First-principles data

| Formula | Symmetry | Case | Method | Remark | Result | measured |
|---|---|---|---|---|---|---|
| Hf$_{3}$SiO$_{8}$ | Immm, no. 71 | - | MACE-MPA-0 (machine-learned potential) | - | mixing energy relative to SiO$_{2}$ and HfO$_{2}$ in the P42/mnm structure 108.3 meV/atom | - |
| hexagonal germanium dioxide | - | neutral H interstitial, 27-atom cell | GGA-PBE | - | theoretical widest band gap in the vicinity of the Fermi level 2.841 eV; theoretical ε(lowest unoccupied) − ε(highest occupied) 0.000 eV | undoped GeO2 (hexagonal, quartz type, P3121): band gap 6.6 eV |
| orthorhombic germanium monosulfide | - | sheet, 1 layer | rev-vdW-DF2 | - | VBM depth below vacuum 5.2 eV | GeS (orthorhombic layered, Pnma): ionisation energy 5.74 eV (XPS) |
| RuCo$_{4}$ | C2/m, no. 12 | (001) face, 5.3 Å film | vdW-DF-C09 | doubtful: it includes the strain energy of another functional's geometry | E$_{surf}$ 3.5 J/m^2 | - |
| silica | P3$_{1}$21, no. 152 | neutral H interstitial, 27-atom cell | LDA | - | cell spin magnetic moment 1 Bohr magnetons; highest spin moment of any atom 0.074 Bohr magnetons | - |
| RuCo$_{2}$ | - | (100) film, about 9 Å thick ({10-12} on the underlying hexagonal axes), with Al for the outermost Co | LDA | - | theoretical band gap E$_{g}$ 0.0 eV | - |
| MnCoAlSi | F$\bar{4}$3m, no. 216 | - | GGA-PBEsol | - | V/N 11 Å³ per atom | - |
| Al$_{3}$P$_{2}$As | Imm2, no. 44 | - | PET-OMat-S (machine-learned potential) | - | lowest zone-center optical phonon frequency (negative if imaginary) 108.3 cm⁻¹ | - |
| GeC$_{2}$Si$_{5}$ | Amm2, no. 38 | neutral H interstitial, 32-atom cell, from the pure elements | GGA-PBEsol | - | formation energy 0.8 eV | - |
| Cs2MgCdBr6 | P-3m1 | - | PW91 | doubtful: it includes the strain energy of another functional's geometry | mixing energy relative to CsCdBr$_{3}$ and CsMgBr$_{3}$ in the P63/mmc structure 1.669 meV/atom | - |
| zirconium nitride | P6$_{3}$/mmc, no. 194 | (10$\bar{1}$0) face, 8.3 Å film | PET-OMat-S (machine-learned potential) | - | E$_{surf}$ 1.5 J/m^2 | - |
| AlScO$_{3}$ | C2/m, no. 12 | - | MACE-MPA-0 (machine-learned potential) | - | incompressibility 160 GPa | AlScO3 (Pnma): bulk modulus 218 GPa (isothermal equation of state from diffraction to 5.2 GPa) |
| HfTi$_{4}$Se$_{10}$ | P$\bar{3}$m1, no. 164 | - | PBE+D3(BJ) | - | electronic DOS in a window of about ±0.4 eV centered on the Fermi energy 0.297 states/eV per atom | - |
| Ta$_{2}$VW$_{3}$ | Cmmm, no. 65 | (010) face, 6.8 Å film | GGA-PBE | - | work function 5.0 eV | - |
| bismuth disulfide | C2/m, no. 12 | - | LDA | doubtful: it includes the strain energy of another functional's geometry | formation energy -0.5 eV per atom | - |
| AuAlAsBr | Cc, no. 9 | (010) face, 9.1 Å film | GGA-PBEsol | - | theoretical band gap E$_{g}$ 1.7 eV | - |